Simulation summary

compound & space group & functional & remark & highest Γ-point phonon frequency [1/cm] & lab value \\
\hline
Ba$_2$TeO$_5$ & C2/c & r2SCAN & has imaginary modes; without LO-TO splitting & 705 & - \\
stannite Cu$_2$ZnSnS$_4$ & - & r2SCAN & without LO-TO splitting & 349 & Cu2ZnSnS4 (I-4): highest zone-centre phonon 352 cm⁻¹ (single crystal, polarised Raman scattering) \\
SrAgAsO$_4$ & Cmcm & r2SCAN & has imaginary modes; without LO-TO splitting & 834 & - \\
PtSi$_3$P$_2$ & P1 & r2SCAN & without LO-TO splitting & 517 & - \\
Pr2Mn2O3Se2 & I4/mmm & r2SCAN & without LO-TO splitting & 470 & - \\
Sr$_3$Fe$_2$MoO$_9$ & P$\bar{3}$m1 & r²SCAN+U & has imaginary modes; without LO-TO splitting & 826 & - \\
MgFeV(P$_2$O$_7$)$_2$ & P1 & r²SCAN+U & without LO-TO splitting & 1247 & - \\
BaBiNbO6 & No. 163 & r2SCAN & without LO-TO splitting & 689 & - \\
Mg$_2$ZnSeS$_2$ & Cmc2$_1$ & r2SCAN & without LO-TO splitting & 345 & - \\
NiAs-type CrSb & P63/mmc & r2SCAN & without LO-TO splitting & 243 & - \\
Ba$_6$SeS$_5$ & C2/m & r²SCAN+rVV10 & without LO-TO splitting & 221 & - \\
CsSb$_2$S$_4$ & P$\bar{1}$ & r²SCAN+rVV10 & without LO-TO splitting & 477 & - \\
La$_3$MnO$_6$ & Cmc2$_1$ & r²SCAN+U & without LO-TO splitting & 607 & - \\
Sr$_2$Pb$_2$EuCu$_3$O$_8$ & P4/mmm & r2SCAN & has imaginary modes; without LO-TO splitting & 620 & - \\
KNdTe$_4$ & P4/nbm & r²SCAN+rVV10 & without LO-TO splitting & 181 & - \\
PrV2O6(IO3) & Pbcm & r2SCAN & without LO-TO splitting & 1024 & - \\
full-Heusler ScAu$_2$Al & - & r2SCAN & without LO-TO splitting & 236 & - \\
PbS & P6$_3$mc & r²SCAN+rVV10 & without LO-TO splitting & 248 & PbS (Fm-3m): highest zone-centre phonon 65 cm⁻¹ (at 300 K) \\
Bi$_2$NiZrO$_6$ & P2$_1$/c & r²SCAN+U & without LO-TO splitting & 640 & - \\
BiGa$_2$OF$_7$ & Imm2 & r2SCAN & without LO-TO splitting & 676 & - \\
SrAs$_2$O$_6$ & P$\bar{3}$1m & r2SCAN & without LO-TO splitting & 756 & - \\
scheelite-type SrCrO$_4$ & - & r2SCAN & without LO-TO splitting & 948 & SrCrO4 (P21/c): highest zone-centre phonon 970 cm⁻¹ (single crystal, Raman spectroscopy) \\
Rb2LiRhBr6 & P-3m1 & r²SCAN+rVV10 & without LO-TO splitting & 308 & - \\
Ni$_2$VSn & C2/m & r2SCAN & has imaginary modes; without LO-TO splitting & 217 & - \\
LaZn3As3 & P63/mmc & r2SCAN & has imaginary modes; without LO-TO splitting & 248 & - \\
zircon-type SmAsO$_4$ & - & r2SCAN & without LO-TO splitting & 877 & highest zone-centre phonon 879 cm⁻¹ (polarised Raman) \\
Sr$_3$Ag$_2$Sc$_2$O$_5$S$_2$ & I4/mmm & r2SCAN & has imaginary modes; without LO-TO splitting & 752 & - \\
BaSiS$_3$ & C2/c & r²SCAN+rVV10 & without LO-TO splitting & 642 & - \\
Tc$_5$Si$_3$ & I4/mcm & r2SCAN & without LO-TO splitting & 535 & - \\
BaYAuTe$_3$ & P2$_1$/m & r²SCAN+rVV10 & without LO-TO splitting & 180 & - \\
PdAu2F8 & P21/c & r2SCAN & without LO-TO splitting & 617 & - \\
CrO(PO$_4$) & Pnma & r²SCAN+U & without LO-TO splitting & 1159 & - \\